Task: estimate the GGA-PBE result for SnSiO4(010) surface (space group Cmmm) (6.5 Å slab).
Answer: electron affinity 5.99 eV

Q: What does r2SCAN+SOC give for Ni4GeSi (space group Pmn21)?
A: The density of states within about 0.4 eV of the Fermi level is 0.414 states/eV per atom.

Q: What does GGA-PBE give for a neutral Sb antisite on the S site (SbS) (next to 2 Bi and 1 Sb) in a sheet of BiSb3S3Te3 (20 atoms/cell) (remark: doubtful)?
A: The work function is 5.03 eV.

Q: What does SCAN give for GeSi5(100) surface (space group Imm2) (H-passivated thin film, t = 3.9 Å)?
A: The ionization energy is 5.31 eV.

Task: estimate the GGA-PBEsol result for NaAgSc2Te4 (space group P4/mmm).
Answer: calculated band gap 0.00 eV

Q: What does MACE-MPA-0 (machine-learned potential) give for fluorite-type Al2Cu(111) surface (6.6 Å slab)?
A: The surface energy is 1.13 J/m².

Task: estimate the GGA-PBEsol result for a film, in (100) orientation, of VO2 (approx. thickness 11 Å, Se instead of the outermost O).
Answer: work function 5.14 eV

Task: estimate the revPBE result for a sheet of TiPt2S2Se4 (remark: doubtful).
Answer: ionization energy 5.43 eV

Q: What does r²SCAN give for a Ni substitutional on Si (NiSi) (site 8 of 8) in Hf4ZrTi2IrSi8 (space group Pm) (1 of 16 replaced)?
A: The lattice constant a is 6.674 Å, the lattice constant b is 3.761 Å, the lattice constant c is 10.20 Å, the mean distance from the doped site to its 9 nearest neighbours is 2.619 Å and the change in volume per atom is -0.180 %.

Task: estimate the DFT-LDA result for In9Al2GaAs12 (space group Cm) (remark: doubtful: it includes the strain energy of another functional's geometry).
Answer: formation energy -0.21 eV per atom

Q: What does r²SCAN give for GeSi7 (space group Pmm2)?
A: The calculated widest gap near the Fermi level is 0.705 eV and the calculated gap between filled and empty levels is 0.705 eV.

Q: What does WC give for Cd2ZnHgTe4 (space group Cm)?
A: The hole mass (harmonic mean over directions) is 0.078 m_e.

Task: estimate the SevenNet-l3i5 (machine-learned potential) result for C substituting for N (next to 1 In and 5 Sc) in Sc3InN4 (space group P4/mmm) (1 in 16).
Answer: substitution energy 2.80 eV

Task: estimate the MACE-MPA-0 (machine-learned potential) result for a neutral In antisite on the Al site (InAl) in In3AlO6 (space group R3) (40-atom cell, chemical potentials of the pure elements).
Answer: formation energy 3.77 eV

Q: What does GGA-PBE give for an As substitutional on S (AsS) in Li4SSe (space group R-3m) (14.3% As-doped)?
A: The net spin moment of the cell is 1 μB and the largest spin moment on one atom is 0.239 μB.

Q: What does r²SCAN give for Ni2InSb(100) surface (space group Pmn21) (7.6 Å slab)?
A: The work function is 4.55 eV.

Task: estimate the HSE06@PBE result for rock salt CsI(001) surface (15.3 Å slab).
Answer: ionization energy 6.13 eV
Experiment gives CsI (Pm-3m) an ionisation energy of 6.4 eV (photoemission threshold).

Q: What does GGA-PBEsol give for KCaCO3F(11-20) surface (space group P-6m2) (7.6 Å slab)?
A: The mean distance to the nearest neighbour is 1.764 Å, the distance between the film's outermost nuclei is 7.188 Å and the shortest distance between two atoms is 1.267 Å.

Task: estimate the GGA-PBEsol result for Mg2SnSiO6 (space group R3).
Answer: static dielectric constant 10.5

Task: estimate the GGA-PBE result for the (100) surface of NiBiP (space group Pca21) (9.0 Å film) (remark: doubtful: it includes the strain energy of another functional's geometry).
Answer: surface energy 0.40 J/m²

Task: estimate the MACE-MPA-0+D3(BJ) (machine-learned potential) result for a neutral In vacancy in Y2GaInN4 (space group R-3m) (32-atom cell, from the pure elements).
Answer: formation energy 2.57 eV

Q: What does GGA-PBE give for a neutral S antisite on the Cd site (SCd) (site 3 of 3) in MgCd3Zn2S6 (space group P1) (24 atoms/cell)?
A: The mean outward shift of the defect site's first shell of neighbours is 0.020 Å and the largest shift of a host atom is 0.225 Å.

Q: What does GGA-PBE give for the (110) surface of anatase-type ZrO2 (space group I41/amd) (7.1 Å film)?
A: The mean distance to the nearest neighbour is 2.006 Å, the distance between the film's outermost nuclei is 5.912 Å and the shortest distance between two atoms is 1.944 Å.

Q: What does B3LYP give for a neutral Si vacancy defect (VSi) in sinoite (Si2N2O) (30 atoms/cell)?
A: The calculated widest gap near the Fermi level is 4.003 eV, the calculated gap between filled and empty levels is 1.838 eV, the net spin moment of the cell is 4 μB and the largest spin moment on one atom is 0.602 μB.

Task: estimate the GGA-PBE result for o-HfO2(100) surface (space group Pca21) (7.8 Å slab).
Answer: electron affinity 2.94 eV
As measured, HfO2 (phase not stated) has an electron affinity of 2.7 eV.

Task: estimate the Stillinger-Weber (force field) result for CdZnTeSe (space group Pmm2).
Answer: volume 28.0 Å³ per atom

Q: What does PET-MAD-S 1.6 (machine-learned potential) give for CrB-type CaSi (space group Cmcm)?
A: The volume is 23.8 Å³ per atom.
Measurements on CaSi (Cmcm) find a volume of 24.22 Å³/atom (diffraction).

Q: What does DFT-LDA give for the (100) surface of CoP (space group Pnma) (7.5 Å film)?
A: The work function is 5.32 eV.

Q: What does HSE06@PBE give for InAlN2 (space group Pmn21)?
A: The calculated band gap is 2.16 eV.
In the lab, Al0.5In0.5N (alloy, wurtzite, P63mc) shows an optical gap of 2.56 eV (film, sputtered on sapphire, degenerate n-type 10^20-10^21 cm-3, Burstein-Moss shifted).

Q: What does GGA-PBEsol give for monoclinic LiYO2(010) surface (6.1 Å slab)?
A: The surface energy is 1.36 J/m².

Q: What does GGA-PBEsol give for Sc3CoC4(100) surface (space group Immm) (6.8 Å slab)?
A: The work function is 3.62 eV.

Task: estimate the GGA-PBEsol result for Si substituting for Ga in CuPt-ordered InGaAs2 (space group R3m) (1 in 7).
Answer: substitution energy 1.22 eV